With HSE06, we obtain for YAsTe (No. 129) (with the lattice vectors of ScAsTe) (remark: without LO-TO splitting) a top optical phonon of 234 cm-1.
Calculations on Cs2CaCl2I2 (No. 139) (+1.5% [100] uniaxial strain) with PBEsol (remark: without LO-TO splitting) yield a top optical phonon of 252 cm-1.
Calculations on TaMoSi3C5 (No. 160) with r2SCAN (remark: without LO-TO splitting) yield a top optical phonon of 835 cm-1.
Calculations on BaTiNb2O8 (No. 164) with PET-OMAD-S (machine-learned potential) (remark: without LO-TO splitting) yield a top optical phonon of 930 cm-1.
Calculations on NaAg2BiBr3Cl3 (No. 1) with r2SCAN (remark: without LO-TO splitting) yield a top optical phonon of 229 cm-1.
With PBEsol, we obtain for Zn3S2Te (No. 119) (remark: without LO-TO splitting) a top optical phonon of 303 cm-1.
Calculations on W2MoRu (Fm-3m) (on the lattice of Nb2MoRu) with vdW-DF-C09 (remark: without LO-TO splitting) yield a top optical phonon of 205 cm-1.
Calculations on In5NP2As2 (No. 160) with GAM (remark: without LO-TO splitting) yield a top optical phonon of 466 cm-1.
Calculations on PtSeTe (No. 164) with r2SCAN+D3(BJ) (remark: without LO-TO splitting) yield a top optical phonon of 209 cm-1.
With PBEsol, we obtain for Ga2AlP3 (I-4m2) (at 6 GPa) (remark: without LO-TO splitting) a top optical phonon of 475 cm-1.
Calculations on Cs2ZnF4 (No. 139) with HSEsol+SOC (remark: without LO-TO splitting) yield a top optical phonon of 388 cm-1.
With HSE06, we obtain for Cd2Ni3Si (No. 166) (remark: without LO-TO splitting) a top optical phonon of 367 cm-1.
With PBEsol, we obtain for wurtzite BAs (No. 186) ((10-10)-plane biaxial strain: +1%) (remark: without LO-TO splitting) a top optical phonon of 686 cm-1. Experiment gives unstrained BAs (zinc blende, F-43m) a highest zone-centre phonon of 698 cm⁻¹ (single crystal, 294 K, Raman spectroscopy).
Calculations on LaSn2 (No. 227) with PET-OMat-S (machine-learned potential) (remark: without LO-TO splitting) yield a top optical phonon of 142 cm-1.
Calculations on LaYS3 (Cmcm) with r2SCAN (remark: without LO-TO splitting) yield a top optical phonon of 341 cm-1.
With r2SCAN, we obtain for AlScGe2O7 (No. 5) (remark: without LO-TO splitting) a top optical phonon of 949 cm-1.
With PET-OMat-S (machine-learned potential), we obtain for Sr2HfO4 (No. 55) ((001)-plane biaxial strain: +1.5%) (remark: without LO-TO splitting) a top optical phonon of 600 cm-1.
With r2SCAN, we obtain for YPd2Al3 (No. 191) (+3% biaxial (10-10) strain at constant perpendicular cell length) (remark: without LO-TO splitting) a top optical phonon of 421 cm-1.
With PET-OMAD-S (machine-learned potential), we obtain for CsKS (P42/mmc) (on the lattice of CsRbS) (remark: without LO-TO splitting) a top optical phonon of 162 cm-1.
Calculations on Mg3Hf2TiIr3Ga3 (Imm2) (+3.6% biaxial strain in the (001) plane, other dimensions held) with r2SCAN (remark: without LO-TO splitting) yield a top optical phonon of 332 cm-1.
Calculations on Li2MgTiSe4 (No. 10) with PBEsol (remark: without LO-TO splitting) yield a top optical phonon of 316 cm-1.
With PET-MAD-S 1.6 (machine-learned potential), we obtain for Hf4AuSiC2 (No. 187) (remark: without LO-TO splitting) a top optical phonon of 562 cm-1.
With MACE-MPA-0 (machine-learned potential), we obtain for VCu2 (No. 63) (remark: without LO-TO splitting) a top optical phonon of 225 cm-1.
Calculations on Y2In2AlN5 (No. 166) with HISS (remark: without LO-TO splitting) yield a top optical phonon of 693 cm-1.
Calculations on tetragonal perovskite SrRuO3 (No. 140) ((110)-plane biaxial strain: +1%) with PBEsol (remark: without LO-TO splitting) yield a top optical phonon of 658 cm-1.
Calculations on TlCdRhCl6 (No. 149) with PET-OMAD-S (machine-learned potential) (remark: without LO-TO splitting) yield a top optical phonon of 313 cm-1.
Calculations on KAgH2 (No. 12) with r2SCAN (remark: without LO-TO splitting) yield a top optical phonon of 1197 cm-1.
Calculations on WSSe (No. 160) with rev-vdW-DF2 (remark: without LO-TO splitting) yield a top optical phonon of 409 cm-1. Measurements on WSSe (Janus 2H-type monolayer, P3m1) find a highest zone-centre phonon of 420 cm⁻¹ (monolayer, 298 K, Raman).
Calculations on MgCdSn2P2As2 (P1) (+3% uniaxial strain along [100], other dimensions held) with PBEsol (remark: without LO-TO splitting) yield a top optical phonon of 334 cm-1.
Calculations on Mg5HgSe4Te2 (P3m1) with SevenNet-0 (machine-learned potential) (remark: without LO-TO splitting) yield a top optical phonon of 282 cm-1.
Calculations on In3Ni2 (No. 71) with PBEsol (remark: without LO-TO splitting) yield a top optical phonon of 227 cm-1.
With r2SCAN, we obtain for BaSi2 (P6/mmm) (-0.5% uniaxial strain along [11-20]) (remark: without LO-TO splitting) a top optical phonon of 430 cm-1. In the lab, BaSi2 (orthorhombic, Pnma) shows a highest zone-centre phonon of 486 cm⁻¹ (film, Raman microscopy).